Simulation summary

With PBE+D3(BJ), we obtain for a two-dimensional crystal of rhombohedral Bi2SSeTe [R3m] (1-layer) a calculated smallest direct gap of 1.331 eV.
With HSE06, we obtain for the (11-20) surface of CdHgTe2 [P3m1] (9.2 Å film) a calculated smallest direct gap of 1.888 eV.
Calculations on the (010) surface plane of orthorhombic Ge5Si [Imm2] (6.0 Å thick hydrogen-passivated film) with HSE06@PBE yield a calculated smallest direct gap of 2.119 eV.
With HSE06, we obtain for the (010) surface of LiC [Immm] (12.0 Å film) a calculated smallest direct gap of 4.117 eV.
Calculations on the (110) surface plane of tetragonal ordered SrSe0.5S0.5 [P4/mmm] (6.2 Å thin film) with r2SCAN yield a calculated smallest direct gap of 3.091 eV.
With PBE, we obtain for cubic OsMg2H6 [Fm-3m] a calculated smallest direct gap of 3.367 eV.
Calculations on the (100) surface of InCl [Cmcm] (6.4 Å film) with HSE06@PBE yield a calculated smallest direct gap of 2.595 eV.
Calculations on the (010) surface plane of orthorhombic MgSiN2 (16.2 Å thin film) with HSE06@PBE yield a calculated smallest direct gap of 4.493 eV. In the lab, MgSiN2 (Pna21) shows a smallest direct gap of 6.35 eV (film, optical transmittance).
With LAK, we obtain for a two-dimensional crystal of 2H-CdI2 (1-layer) a calculated smallest direct gap of 3.264 eV. In the lab, CdI2 (P63mc) shows a smallest direct gap of 3.8 eV (at an unstated temperature, by optical reflectivity, on a single crystal).
Calculations on a (0001) film of LiNbO3 (about 9 Å thick, with K for the outermost Li) with PW91 yield a calculated smallest direct gap of 2.231 eV.
Calculations on the (11-20) surface plane of wurtzite BN (6.4 Å thin film) with HSE06@PBE yield a calculated smallest direct gap of 5.517 eV. Measurements on BN (hexagonal layered, P63/mmc) find a smallest direct gap of 6.36 eV (film, 300 K, photocurrent excitation spectroscopy).
Calculations on the (010) surface plane of monoclinic ordered ZnS0.75Se0.25 [Cm] (9.6 Å thin film) with PBE0@PBE yield a calculated smallest direct gap of 4.331 eV.
Calculations on the (001) surface of MgTa2O6 [P42/mnm] (18.4 Å film) with PBE0@PBE yield a calculated smallest direct gap of 5.396 eV. In experiments on bulk MgTa2O6 (P42/mnm), the band gap is 4.28 eV (absorption edge in optical transmission).
With WC, we obtain for the (110) surface of Mg3Zn2O5 [I4/mmm] (6.4 Å film) a calculated smallest direct gap of 2.606 eV.
Calculations on a two-dimensional crystal of monoclinic WSeS [C2/m] (1-layer) with PBE0@PBE yield a calculated smallest direct gap of 3.002 eV. When WSeS (alloy, P63/mmc) is measured, the optical gap is 1.77 eV (1 layer, micro-photoluminescence peak).
With HSE06, we obtain for the (110) surface plane of zinc-blende AlAs [F-43m] (8.0 Å thin film) a calculated smallest direct gap of 2.438 eV. Experiment gives bulk AlAs (F-43m) a smallest direct gap of 2.9 eV (300 K).
Calculations on the (010) surface plane of monoclinic Zn3Hg2CdSe6 [Cm] (6.3 Å thin film) with GLLB-SC yield a calculated smallest direct gap of 2.250 eV.
With LDA, we obtain for the (001) surface plane of monoclinic AlGaInN3 [P2_1] (14.6 Å thin film) a calculated smallest direct gap of 1.700 eV.
With LDA, we obtain for the (11-20) surface plane of trigonal ordered MgS0.5Te0.5 [P3m1] (6.4 Å thin film) a calculated smallest direct gap of 2.638 eV.
Calculations on tetragonal ordered Hf0.5Ti0.5O2 [I-4m2] with HSE06 yield a calculated smallest direct gap of 4.103 eV.
With HSE06@PBE, we obtain for the (010) surface plane of monoclinic NbYO4 (5.5 Å thin film) a calculated smallest direct gap of 5.948 eV. Experiment gives bulk NbYO4 (C2/c) a band gap of 4.4 eV (transmittance).
With r2SCAN, we obtain for the (001) surface plane of monoclinic ordered Sn0.25Ge0.75 [C2/m] (14.3 Å thick hydrogen-passivated film) a calculated smallest direct gap of 0.249 eV.
Calculations on trigonal ordered In0.25Ga0.25Al0.5N [P3m1] with HSE06@PBE yield a calculated smallest direct gap of 2.268 eV.
With r2SCAN, we obtain for rhombohedral CdP2SnS6 [R-3] a calculated smallest direct gap of 1.737 eV.